DFT results

At the r²SCAN+rVV10 level, hexagonal Cs2Nb3Tc3S6 [P-6] shows a D_calc of 5.16 g/cm^3 and a cohesive energy per atom of 5.38 eV/atom. According to r2SCAN, hexagonal ThRhSn [P-62m] has a K_0 of 129 GPa. At the r2SCAN level, Nd2O3 [R-3c] (remark: 4f levels left out) shows a calculated bandgap energy of 4.28 eV. Experimentally, Nd2O3 (P-3m1) has a band gap of 4.7 eV (single crystal, optical absorption edge). According to PBE, orthorhombic W9Ir9B2 [Imm2] has a net spin moment of 0.00 μ_B/atom. According to r²SCAN+U, triclinic Li5V4O9 [P1] (remark: the magnetic order is undecided) has a site magnetic moment (max.) of 1.46 Bohr magnetons, a magnetization of 0.00 T and an energy of the lowest non-ferromagnetic order relative to the ferromagnetic state of -10 meV per magnetic atom. According to a test of r²SCAN+rVV10's magnetic order (no splitting calculated), NiTcI6 [P42/m] has an average altermagnetic spin splitting (HSE06) of 0.000 eV. According to r²SCAN+rVV10, monoclinic NaGeBr3 [Cc] has a D_calc of 3.95 g/cm^3 and a cohesive energy per atom of 2.96 eV/atom. At the r2SCAN level, tetragonal TcMn6Ir6 [P4/mmm] shows a D_calc of 14.64 g/cm^3, an energy relative to competing phases of 33 meV atom⁻¹, a cohesive energy per atom of 5.67 eV/atom and a DOS at the Fermi level of 0.50 per eV per atom.